DFT results

Task: estimate the DFT (LDA) result for rock salt NaF ([110] axis strained by +2%, remaining dimensions unchanged).
Answer: total energy per atom referenced to zero strain 1.484 meV per atom and σ (uniaxial, tension positive) 2.049 GPa

Q: What does r²SCAN+D3(BJ) give for orthorhombic SnMoO5 (space group Amm2, orthorhombic) (pressurized to 5 GPa)?
A: The mean atomic volume is 13.5 Å³/atom.

Task: estimate the SevenNet-0 (machine-learned potential) result for tetragonal La3ScIn4 (space group I4mm, tetragonal).
Answer: incompressibility 48 GPa

Task: estimate the SCAN result for cubic MgSnO3 (space group Pm-3m, cubic).
Answer: ΔEf -1.68 eV per atom

Task: estimate the PET-OMat-S (machine-learned potential) result for monoclinic PbSi5 (space group C2/m, monoclinic).
Answer: ΔEf 0.20 eV per atom

Task: estimate the MACE-MPA-0 (machine-learned potential) result for Li2SrTa2O7 (space group I4/mmm).
Answer: mean atomic volume 12.4 Å³/atom
In experiments on Li2SrTa2O7 (I4/mmm), the volume is 11.83 Å³/atom (diffraction).

Task: estimate the DFT (r2SCAN) result for monoclinic NaVPO5 (space group C2/c, monoclinic) (ferromagnetic (001) planes stacked antiferromagnetically).
Answer: mean atomic volume 10.8 Å³/atom
In experiments on NaVPO5 (P21/c), the volume is 11.10 Å³/atom (293 K, diffraction).

Task: estimate the DFT (PBE) result for orthorhombic ZrHf2NbN4 (space group Cmmm, orthorhombic).
Answer: average DOS within approximately ±0.2 eV of the Fermi level 0.363 states/eV per atom

Task: estimate the rSCAN result for cubic HfCu5 (space group F-43m, cubic) (pressurized to 10 GPa).
Answer: average DOS within approximately ±0.2 eV of the Fermi level 0.511 states/eV per atom

Q: What does rSCAN give for hexagonal Bi2ScAlO6 (space group P-6m2, hexagonal) (remark: doubtful: it includes the strain energy of another functional's geometry)?
A: The ΔEf is -2.31 eV per atom.

Task: estimate the GW (G₀W₀@PBE) result for ScInN2 (space group P4/mmm) (+1% uniaxial strain along [001]).
Answer: computed min. direct gap 1.718 eV

Task: estimate the HSE06@PBE result for orthorhombic Ta2O5 (space group Cmmm, orthorhombic) ((100) in-plane biaxial strain of +2%, no out-of-plane cell relaxation).
Answer: computed band gap 3.91 eV
Experimentally, Ta2O5 (phase not stated) has a band gap of 4.0 eV (n-type).

Task: estimate the PBE+U result for monoclinic LiFeBO3 (space group Cc, monoclinic).
Answer: mean atomic volume 10.1 Å³/atom
As measured, LiFeBO3 (P21/c) has a volume of 9.70 Å³/atom (293 K, diffraction).

Q: What does DFT (LDA) give for cubic Ni (space group Fm-3m, cubic)?
A: The mean atomic volume is 10.0 Å³/atom.
When Ni (Fm-3m) is measured, the volume is 10.94 Å³/atom (diffraction).

Q: What does DFT (PBEsol) give for cubic BaFeO3 (ferromagnetic (111) planes stacked antiferromagnetically)?
A: The mean atomic volume is 12.0 Å³/atom.
In experiments on BaFeO3 (R3m), the volume is 13.08 Å³/atom (293 K, diffraction).

Task: estimate the HSEsol result for cubic CsKNiF6 (space group F-43m, cubic).
Answer: computed min. direct gap 4.286 eV

Task: estimate the DFT (PBE) result for monoclinic TaNbP2 (space group Cm, monoclinic).
Answer: mean atomic volume 15.9 Å³/atom

Q: What does HSEsol give for tetragonal YSi2NbO8 (space group I-4m2, tetragonal)?
A: The computed band gap is 4.20 eV.

Task: estimate the DFT (PBEsol) result for trigonal MgZn5O6 (space group P3m1, trigonal) ((0001) in-plane biaxial strain of +2%, no out-of-plane cell relaxation) (remark: doubtful).
Answer: total energy per atom referenced to zero strain 8.726 meV per atom

Q: What does DFT (PBEsol) give for orthorhombic W3Al5 (space group Pmmm, orthorhombic)?
A: The mean atomic volume is 15.0 Å³/atom.

Q: What does rev-vdW-DF2 give for trigonal WMoSe3Te (space group P3m1, trigonal) ((0001) in-plane biaxial strain of +1.6%, no out-of-plane cell relaxation)?
A: The minimum optical phonon frequency ω_min at the Γ point (imaginary modes negative) is 23.28 1/cm.

Q: What does PET-OMat-S (machine-learned potential) give for tetragonal NdNi2Ge2 (space group I4/mmm, tetragonal)?
A: The mean atomic volume is 16.9 Å³/atom.

Q: What does HSEsol give for WMoSe2Te2 (space group P3m1)?
A: The computed band gap is 0.96 eV.

Task: estimate the DFT (r2SCAN) result for wurtzite InAs (space group P63mc, hexagonal).
Answer: c44 23.13 GPa